Experiment gives Sr3V2O8 (R-3m) an optical gap of 3.75 eV (powder, diffuse reflectance edge). G₀W₀@r2SCAN gives Sr₃V₂O₈ (strontium orthovanadate) (R-3m) a calculated QP gap at the G0W0 level of 6.16 eV. G₀W₀@r2SCAN gives Sr₂TaO₃N (Immm) a calculated QP gap at the G0W0 level of 2.16 eV. Measurements on Y2O2S (P-3m1) find a band gap of 4.6 eV. G₀W₀@r2SCAN predicts that hexagonal yttrium oxide sulfide has a calculated QP gap at the G0W0 level of 4.91 eV. G₀W₀@r2SCAN gives Ba₅SiO₄Br₆ (barium bromosilicate) (C2/c) a calculated QP gap at the G0W0 level of 7.01 eV. G₀W₀@r2SCAN gives BeAlH₅ (P2₁) a calculated QP gap at the G0W0 level of 6.42 eV. G₀W₀@r2SCAN predicts that Cd3ZnSe4 (P-43m) has a calculated QP gap at the G0W0 level of 1.89 eV. G₀W₀@r2SCAN gives zircon-type yttrium orthoarsenate (I4₁/amd) a calculated QP gap at the G0W0 level of 7.19 eV. G₀W₀@r2SCAN gives Mg₂InSbN₄ (Pmn2₁) a calculated QP gap at the G0W0 level of 2.55 eV. G₀W₀@r2SCAN gives NaPb₂IO₆ (P2₁/c) a calculated QP gap at the G0W0 level of 4.90 eV. Measurements on BaMoO4 (I41/a) find an optical gap of 4.3 eV (scheelite, powder, solid-state synthesis at 900 C, crystallite size 154 nm, UV-Vis absorption). G₀W₀@r2SCAN predicts that scheelite-type barium molybdate(VI) has a calculated QP gap at the G0W0 level of 6.49 eV. In the lab, ZnSe0.5Te0.5 (alloy, F-43m) shows a band gap of 2.3 eV. G₀W₀@r2SCAN gives Zn₂TeSe (R3m) a calculated QP gap at the G0W0 level of 1.88 eV. G₀W₀@r2SCAN predicts that ZnSbO₂Cl (P2₁/m) has a calculated QP gap at the G0W0 level of 4.61 eV.